DFT results

[PBE+D3(BJ)] monoclinic SnSSe [C2/m, #12], free-standing 2D crystal, N = 2 layers: mean distance to the closest neighbouring atom = 2.626 Å, vertical distance between the top and bottom atoms = 9.190 Å, average spacing between neighboring layers = 5.943 Å
[r²SCAN] orthorhombic NiAl2 [Immm, #71]: density of electronic states g(E) within roughly 0.2 eV on either side of the Fermi level = 0.258 states/eV per atom, average Fermi velocity = 7.849 10⁵ m/s
[PBE0@PBE] zinc-blende GaP [F-43m], (110) surface, 17.3 Å film: ionization potential (IP) = 6.1 eV [measured: ionisation energy = 6.01 eV ((110) face)]
[MS2] Ga2Al3Sb5 [Cm], (11-20) surface, 8.7 Å film: EA = 4.1 eV
[PET-OMat-S (machine-learned potential)] W2MoS6, neutral W vacancy (site 2 of 2) in a sheet, 27-atom cell, from the pure elements: formation energy = 6.1 eV
[HSEsol] (10-10)-oriented H4NF-I surface, 11.3-Å-thick slab: calculated smallest direct gap = 7.525 eV
[PBEsol] (0001)-oriented alpha-quartz germania surface, 5.7-Å-thick slab: ionization potential (IP) = 8.1 eV
[PET-OMAD-S (machine-learned potential)] SnGeSiN4 [Cc]: Debye temperature from elastic wave velocities = 530.2 K
[SevenNet-0+D3(BJ) (machine-learned potential)] trigonal GaAlN2 [P3m1, #156], C_N (next to 3 Al and 1 Ga), 1 out of 18: energy of substitution = 3.8 eV
[LDA] γ-copper iodide, neutral F_i, 32-atom supercell: calculated largest spacing between adjacent energy levels near the Fermi level = 1.702 eV, calculated HOMO-LUMO energy gap ΔE_HL = 0.000 eV [measured: undoped CuI (γ, zincblende, F-43m): band gap = 3.12 eV (0 K, direct)]
[PBE+rVV10L] YNi2B2C [I4/mmm], (100) surface, 7.1 Å film (remark: doubtful: it includes the strain energy of another functional's geometry): γ_surf = 2.4 J m-2
[HSE06+D3(BJ)-ATM] orthorhombic Sc3Ga2N5 [Immm, #71]: calculated energy gap = 2.2 eV
[rVV10] monoclinic Sn2S2SeTe [Cm, #8], free-standing 2D crystal, N = 2 layers: mean distance to the closest neighbouring atom = 2.714 Å, vertical distance between the top and bottom atoms = 9.691 Å, average spacing between neighboring layers = 6.248 Å
[PBE0@PBE] trigonal Cd5ZnS2Se4 [P3m1, #156], neutral Se_S (site 2 of 2), 36-atom supercell (remark: doubtful): calculated HOMO-LUMO energy gap ΔE_HL = 2.235 eV
[PBEsol] trigonal AlBN2 [P3m1, #156], neutral H_i, -1% biaxial strain in the (0001) plane, 36-atom supercell: total spin magnetic moment of the cell = 1 μ_B, maximum spin magnetic moment on a single atom = 0.268 μ_B
[PBE+D3] rhombohedral Ga4AlSb5 [R3m, #160] (remark: doubtful: it includes the strain energy of another functional's geometry): formation energy = -0.2 eV atom⁻¹